DFT results

compound  symmetry  system  theory  remark  result  expt.
tetragonal FeMnNiPt₃  P4mm, tetragonal  at 6 GPa  DFT-LDA  not the ground state; doubtful  MCA energy (positive for easy-axis anisotropy) 0.194 meV/atom; magneto-crystalline anisotropy energy (MAE) per volume (positive values favour an easy axis) 2.416 MJ/m³  -
hexagonal N₂SSbZr₄  P-6m2, hexagonal  -  SevenNet-l3i5 (machine-learned potential)  doubtful: it relaxed to a cell whose proportions differ from the given one's by over 8%  formation energy from the elements -1.42 eV per atom  -
orthorhombic CoFe₃Mn₂Pt₂  Pmm2, orthorhombic  -  r2SCAN meta-GGA  doubtful: it relaxed to a cell whose proportions differ from the given one's by over 8%  total magnetic moment per atom 2.41 μ_B/atom  -
tetragonal Bi₂MgO₆  P4₂/mnm, tetragonal  +2% biaxial strain in the (001) plane  DFT (PBEsol)  -  reflectance at 589 nm 22.78 %; refractive index at 589 nm 2.667; imaginary part of the refractive index at 589 nm 0.606; refractive index at 193 nm 2.220  -
monoclinic Al₂GaP₃  Cc, monoclinic  -  r2SCAN+D3(BJ)  doubtful  electron effective mass 0.33 m0  -
C18H4Cl4Sb4S4  P-1  -  r2SCAN+D3(BJ)  -  density 2.763 g/cc; avg. NN distance r_NN 1.480 angstrom; unit-cell parameter a 7.660 angstrom; unit cell dimension b 8.259 angstrom; c lattice constant 10.42 angstrom; average of the 2 shortest interatomic distances from the Sb site 2.145 angstrom  -
tetragonal CHf₂N  P4/nmm, tetragonal  -  revTPSS  -  density of states N(E) averaged over approximately E_F ± 0.4 eV 0.181 states/eV per atom  -
tetragonal Co₃V₂Zr  P4/mmm, tetragonal  -  r2SCAN meta-GGA  doubtful  single-crystal elastic constant C44 81.47 GPa; m_L (most magnetic element) 0.035 μ_B; polycrystalline Poisson's ratio ν (Hill average) 0.309  -
MgMn2O4  Fd-3m  on the lattice of MgNi2O4  r2SCAN meta-GGA  -  density of states N(E) averaged over approximately E_F ± 0.4 eV 0.544 states/eV per atom; spin polarization ratio near the Fermi energy 98.75 %; maximum spin magnetic moment on a single atom 3.758 μ_B  -
monoclinic LuMnOTe₂  C2/m, monoclinic  -  r2SCAN meta-GGA  -  average volume per atom 22.0 Å³/atom  -
hexagonal Be₂Hf  P6/mmm, hexagonal  -  HSE06 hybrid DFT  -  density of states N(E) averaged over approximately E_F ± 0.2 eV 0.385 states/eV per atom; mean Fermi velocity ⟨v_F⟩ 7.047 10⁵ m/s  -
tetragonal Ba₂CdGa₇  P-4m2, tetragonal  -  DFT (PBEsol)  -  calculated band-gap energy 0.00 eV  -
orthorhombic BrO₂U  Cmcm, orthorhombic  +0.8% uniaxial strain along [100]  r2SCAN+D3(BJ)  -  total magnetic moment per atom 0.25 μ_B/atom  -
monoclinic Au₈Cu₂Mn  C2/m, monoclinic  +1.5% biaxial strain in the (100) plane  r2SCAN meta-GGA  -  average volume per atom 16.4 Å³/atom  -
tetragonal CrMn₃Mo₄  P4/mmm, tetragonal  +2% biaxial strain in the (001) plane  DFT (PBEsol)  -  total magnetic moment per atom 0.21 μ_B/atom  -
Mg6GaAl  P4/mmm  -  SevenNet-l3i5 (machine-learned potential)  -  formation energy from the elements -0.03 eV per atom  -
orthorhombic AlAsIn₂Sb₂  F222, orthorhombic  +2% uniaxial strain along [001]  DFT (PBEsol)  -  density of states N(E) averaged over approximately E_F ± 0.2 eV 0.402 states/eV per atom; strain energy per atom 2.553 meV/atom; uniaxial tensile stress (negative in compression) 1.669 GPa  -
rhombohedral Au₃SSe₃V  R3m, rhombohedral  -  PET-OMat-S+D3(BJ) (machine-learned potential)  without LO-TO splitting  top zone-centre optical mode 358 cm-1  -
monoclinic C₃Ti₂V₂  C2/m, monoclinic  -1.5% biaxial strain in the (001) plane  r2SCAN meta-GGA  -  calculated band-gap energy 0.00 eV  -
PbRhF6  R-3m  -  r2SCAN meta-GGA  -  average volume per atom 13.3 Å³/atom  -
hexagonal GeMnNi  P6₃/mmc, hexagonal  spins parallel  WC  -  maximum spin magnetic moment on a single atom 2.777 μ_B  -
HfO3  Cmcm  -  r2SCAN meta-GGA  -  calculated direct gap E_g,dir 3.904 eV  -
orthorhombic ordered AsSbSe₁.₅Te₁.₅  Imm2, orthorhombic  -  PET-OMat-S (machine-learned potential)  -  average volume per atom 27.9 Å³/atom  -
cubic Mg₂OSc₆  Fm-3m, cubic  -3.6% biaxial strain in the (001) plane  BEEF-vdW  -  calculated band-gap energy 0.00 eV  -
hexagonal Co₃Ir₃Nb₂  P-6m2, hexagonal  -  r2SCAN meta-GGA  -  average volume per atom 13.8 Å³/atom  -
ScTiP2  P4/mmm  -  DFT (PBEsol)  -  formation energy from the elements -1.32 eV per atom  -
Mg2GeO4  I-42d  -  DFT (PBEsol)  -  density 3.638 g/cc; avg. NN distance r_NN 1.825 angstrom; unit-cell parameter a 7.106 angstrom; c lattice constant 6.697 angstrom  Mg2GeO4 (olivine, Pnma): density = 4.029 g/cm³ (single crystal, 298 K)
rhombohedral N₂O₂Pt  R-3m, rhombohedral  -2.4% uniaxial strain along [1-100]  rev-vdW-DF2  -  calculated band-gap energy 1.55 eV  -
monoclinic C₆H₈N₂O₂  P2₁/c, monoclinic  at 8 GPa  OFR2  -  electron effective mass 2.06 m0  -
Mo4Se2TeS5  Cm  -  rVV10  without LO-TO splitting  top zone-centre optical mode 411 cm-1  -
monoclinic ordered Sc₃Sn₀.₅Ge₀.₅S₂  C2/m, monoclinic  +2% uniaxial strain along [010], other dimensions held  SevenNet-0 (machine-learned potential)  -  strain energy per atom 2.495 meV/atom; uniaxial tensile stress (negative in compression) 1.984 GPa  -
tetragonal Bi₂ClGdO₄  P4/mmm, tetragonal  -3% biaxial strain in the (001) plane  DFT (PBEsol)  -  average volume per atom 16.0 Å³/atom  unstrained Bi2ClGdO4 (P4/mmm): volume = 16.75 Å³/atom (diffraction)